Sn₂Re₂S₇Se (P3m1, no. 156) by PBE+D3(BJ) -> volumetric mass density 6.346 g/cm³, average nearest-neighbor distance ⟨d_NN⟩ 2.503 Å, cell parameter a 3.432 Å, cell length c 23.43 Å, mean Sn-site bond distance (CN = 6) 2.570 Å
AgTaO3 (Pm-3m), +3% biaxial strain in the (001) plane by DFT-PBEsol -> volume 13.0 Å³/atom; vs lab value: unstrained AgTaO3 (R3c): volume 12.10 Å³/atom (diffraction)
lanthanum aluminate (LaAlO₃) (Imma, no. 74) by PBE+D3 -> theoretical electronic band gap 3.83 eV; vs lab value: LaAlO3 (phase not stated): band gap 5.8 eV
Na₂LiSbO₄ (P-6m2, no. 187), +1% biaxial strain in the (0001) plane by DFT-PBE -> theoretical electronic band gap 0.00 eV
stibiocolumbite (SbNbO₄), +1% biaxial strain in the (001) plane, other dimensions held by DFT-PBEsol -> softest optical mode frequency at q = 0 (negative if unstable) 38.11 cm⁻¹, mean clamped-ion dielectric constant 6.216, directionally averaged long-wavelength refractive index 2.493; vs lab value: unstrained SbNbO4 (stibiocolumbite, Pna21): refractive index 2.3977 (at 589 nm, least principal value, natural mineral, may contain Ta)
TiSiC₂ (R3m, no. 160), +1.6% uniaxial strain along [11-20] by DFT-PBEsol -> average transverse strain -0.392 %
In₂NP (P-6m2, no. 187) by PBE+D3(BJ) -> ΔE_f 0.73 eV atom⁻¹
barium strontium zirconium oxide (Ba₄SrZr₅O₁₅) (Cmmm, no. 65), +1.5% biaxial strain in the (001) plane by rigid-ion Morse (force field) -> volume 15.1 Å³/atom
ordered Sn₀.₅Ge₀.₅C₇ (Amm2, no. 38) by HSE06@PBE -> theoretical direct band gap 2.879 eV
hafnium tantalum nitride (HfTaN₂) (C2, no. 5) by SCAN -> D(E) averaged from about 0.4 eV below to about 0.4 eV above E_F 0.289 states/eV per atom
sodium silver oxide (NaAgO) (I4/mmm, no. 139) by DFT-PBE -> cell parameter a 9.557 Å, cell length c 4.693 Å, volumetric mass density 4.551 g/cm³, average nearest-neighbor distance ⟨d_NN⟩ 2.176 Å, minimum first-shell distance around Na 2.365 Å, largest Na–ligand distance in the first coordination shell 2.394 Å; vs lab value: a = 9.52, c = 4.617 Å (diffraction)
AgBiPCl, isolated sheet by HSEsol (remark: doubtful) -> conduction band minimum below the vacuum level 3.50 eV
Mo₂GaC MAX phase, -2.4% uniaxial strain along [1-100], other dimensions held by DFT-PBEsol -> average nearest-neighbor distance ⟨d_NN⟩ 2.239 Å, minimum first-shell distance around Ga 2.709 Å, largest Ga–ligand distance in the first coordination shell 3.036 Å
Ag₂BeSiO₄ (Pc, no. 7) by DFT-PBEsol -> CBM effective mass 0.43 m0
titanium iridium oxide (TiIrO₄) (Cmmm, no. 65), +5.4% shear strain between [010] and [100] by PW91 -> D(E) averaged from about 0.2 eV below to about 0.2 eV above E_F 0.396 states/eV per atom, energy difference ΔE with respect to the unstrained lattice 3.130 meV atom⁻¹, σ_shear 1.814 GPa
wurtzite zinc sulfide, -1% biaxial strain in the (0001) plane by DFT-PBE -> theoretical direct band gap 2.092 eV; vs lab value: unstrained ZnS (2H, P63mc): band gap 3.91 eV (2 K, gap at Gamma)
zirconium tungsten telluride (ZrWTe₈) (P422, no. 89), +2.4% uniaxial strain along [110] by DFT-PBEsol -> volume 29.3 Å³/atom
monoclinic hafnium oxide, -2.4% biaxial strain in the (001) plane by DFT-PBEsol -> volume 11.0 Å³/atom; vs lab value: unstrained HfO2 (P21/c): volume 11.53 Å³/atom (diffraction)
O3-type sodium chromite by MACE-MPA-0 (machine-learned potential) (remark: not the ground state) -> volume 10.9 Å³/atom
indium gallium aluminum nitride (InGaAl₂N₄) (P3m1, no. 156), +2% biaxial strain in the (11-20) plane by GLLB-SC -> theoretical direct band gap 1.632 eV
InScO3 (R3c) by DFT-PBEsol -> CBM effective mass 0.39 m0
alpha-quartz SiO2 (P3121), +1.5% biaxial strain in the (0001) plane by PET-OMat-S (machine-learned potential) -> energy difference ΔE with respect to the unstrained lattice 1.644 meV atom⁻¹, mean in-plane stress (negative in compression) 1.292 GPa
zinc-blende SiGe (F-43m), +1.2% biaxial strain in the (110) plane by DFT-PBE -> energy difference ΔE with respect to the unstrained lattice 3.403 meV atom⁻¹, mean in-plane stress (negative in compression) 2.024 GPa
ordered Zn₀.₅Hg₀.₅Te (P4/mmm, no. 123) by DFT-PBEsol -> volume 25.1 Å³/atom
Ta3VS10 (Pm), at 5 GPa by DFT-PBEsol -> D(E) averaged from about 0.4 eV below to about 0.4 eV above E_F 0.325 states/eV per atom
Mg₂SbI (R3m, no. 160) by HSE06@PBE -> theoretical direct band gap 0.987 eV
barium manganese antimonide (BaMn₂Sb₂) (I4/mmm, no. 139) by DFT-PBEsol (remark: not the ground state) -> magnetic moment per atom 1.41 Bohr magnetons per atom
VPBr (P-6m2, no. 187) by DFT-r2SCAN (remark: doubtful) -> D(E) averaged from about 0.2 eV below to about 0.2 eV above E_F 0.539 states/eV per atom
CsCaI₂Br (Pmmm, no. 47), +2% biaxial strain in the (001) plane by DFT (LDA) -> volume 38.3 Å³/atom
scandium yttrium nitride (ScYN₂) (P3m1, no. 156), on the lattice of ScInN2 by DFT-PBEsol (remark: without LO-TO splitting) -> highest optical phonon frequency at Γ 592 cm⁻¹
Mg-Cu compound MgCu₂ (Fd-3m, no. 227) by DFT-PBEsol -> D(E) averaged from about 0.2 eV below to about 0.2 eV above E_F 0.408 states/eV per atom, melting point 1167 K; vs lab value: melting point 800 °C (cooling curves)
silver indium iodide (AgInI₂), isolated sheet, -0.8% uniaxial strain along a shortest lattice vector by LAK -> conduction band minimum below the vacuum level 3.18 eV